Calculated properties

| crystal | symmetry | system | method | result | experiment |
|---|---|---|---|---|---|
| Ac2S3 | R-3c | - | HSE06 | calculated E$_{g}$^dir 4.05 eV; calculated band gap with SOC 3.94 eV | - |
| LiTa2Co2CuAl2 | R3m | - | r2SCAN | volume 13.1 Å3/atom | - |
| Ti4NbTe4 | I4/m | - | vdW-DF-cx | net magnetic moment μ 0.00 Bohr magnetons per atom | - |
| Ba$_{3}$Nb$_{5}$O$_{14}$N | P2 | - | r2SCANh | enthalpy of formation -2.98 eV per atom | - |
| Pd$_{8}$Ge | Cmmm | compare: mixture | LDA | volume V calculated within the local density approximation (LDA) 14.64 Å3/atom; E$_{f}$ (LDA) -0.184 eV per atom | - |
| Cs$_{8}$Ga$_{27}$Sb$_{19}$ | R3 | - | r2SCAN+rVV10 | enthalpy of formation -0.37 eV per atom | - |
| Ga$_{3}$AsS$_{3}$ | Pmn2$_{1}$ | - | r2SCAN+rVV10 | net magnetic moment μ 0.00 Bohr magnetons per atom | - |
| KVMoO$_{6}$ | Cc | - | r2SCAN | ε$_{elec}$ from r2SCAN 4.52 | - |
| BaTiO3 | Amm2 | - | r2SCAN | volume 13.0 Å3/atom | volume = 12.87 Å³/atom (diffraction) |
| Y$_{2}$Bi$_{12}$O$_{14}$(TeO$_{3}$)$_{4}$Te$_{2}$S | Fmm2 | - | HSE06 | calculated bandgap 1.31 eV | - |
| Pd$_{3}$TeO$_{6}$ | C2/m | - | a learned potential, on a structure that the potential relaxed and DFT didn't | volume of the MLFF-optimized structure without DFT optimization 12.30 Å3/atom; MLIP formation energy (MLIP-relaxed structure, no DFT relaxation) -0.737 eV per atom; machine-learned force field energy above the hull of competing phases (MLFF-optimised geometry, not optimised by DFT) 15 meV per atom | - |
| tetragonal PdBi$_{2}$ | - | - | linear response in PBEsol | electron-phonon interaction constant λ 0.85 | PdBi2 (alpha, monoclinic centrosymmetric, C2/m): electron–phonon coupling constant = 0.54 (single crystal, by McMillan's formula, heat capacity with McMillan analysis) |